## HfZrO4 (P-4m2), +2.25% shear strain between [001] and [110]
PBE0 results
calculated smallest direct gap: 6.824 eV

## CdZnCl4, sheet, +1.2% biaxial strain in its plane
HSE06@PBE results
calculated smallest direct gap: 5.275 eV

## trigonal ordered Mg₀.₂₅Zn₀.₇₅O (P3m1), +2% uniaxial strain along [0001]
PBE+D4 results
calculated smallest direct gap: 1.109 eV
measured: Mg0.25Zn0.75O (alloy, P63mc): band gap = 3.83 eV (film, optical absorption)

## Bi₂Te₂Se, sheet
PBE results
calculated smallest direct gap: 1.187 eV

## Al2PAs (Pm), -0.8% uniaxial strain along [010]
r2SCAN results
calculated smallest direct gap: 1.708 eV

## Ga3Al4As7 (R3m), R3m order with 43% unlike pairs
PBE+D3(BJ) results
calculated smallest direct gap: 0.742 eV

## ZnSc2O4 (Fd-3m), -2% biaxial strain in the (001) plane
B3LYP results
calculated smallest direct gap: 5.233 eV

## hexagonal Zr₃Si₃N₈ (P6̄)
HSE06@PBE results
calculated smallest direct gap: 3.295 eV